DFT results

- Ta5Ge3 (space group I4/mcm), +0.5% uniaxial strain along [110]: PBE cell length a 6.677 Å, unit-cell parameter c 12.08 Å, D_calc 13.84 g/cm^3, average distance from each atom to its closest neighbor 2.651 Å, distance from germanium to the closest atom in its first coordination shell 2.576 Å, d_max from Ge to its first coordination shell 3.021 Å; vs expt.: unstrained Ta5Ge3 (α, tetragonal, I4/mcm): a = 6.6, c = 12.01 Å
- MoCaSr2O6 (space group Fm-3m): HSE06@PBE calculated E_gap 3.9 eV; vs expt.: MoCaSr2O6 (P21/c): optical gap = 2.7 eV (at room temperature, from the onset of optical absorption)
- rocksalt ZrC: rev-vdW-DF2 volume 13 Å3/atom; vs expt.: volume = 12.98 Å³/atom (298 K, diffraction)
- InTiMgC (space group P-6m2): rev-vdW-DF2 (remark: doubtful: it includes the strain energy of another functional's geometry) E_f -0.2 eV per atom
- YScGaN3 (space group P3m1): PET-MAD-S 1.6 (machine-learned potential) softest optical mode frequency at q = 0 (negative if unstable) 88.74 cm-1
- Pt2Ti2GeSi (space group Pmn2_1), [010] axis strained uniaxially by -1%: MACE-MPA-0 (machine-learned potential) volume 15 Å3/atom
- HfN (space group P6_3/mmc), (0001) biaxial strain, ε = +1%: PW91 (remark: doubtful) mean magnitude of the group velocity on the Fermi surface 4.727 10⁵ m/s
- Pb6SSe2Te3 (space group C2), (100) biaxial strain, ε = +2.4%: PBE d_max from Pb to its first coordination shell 3.571 Å, εzz (z normal to the (100) plane) -1.951 %
- BaGeCO (space group P3m1): LDA E_f -0.7 eV per atom
- ZnSiO3 (space group R3c): HSE06@PBE calculated smallest direct gap 5.746 eV
- RhMn4Li7O12 (space group C2): PBEsol magnetization M 0.6 μB/atom
- Fe (space group I4/mmm), (100) biaxial strain, ε = -1%: PBE volume 11 Å3/atom; vs expt.: unstrained Fe (Im-3m): volume = 11.76 Å³/atom (298 K, diffraction)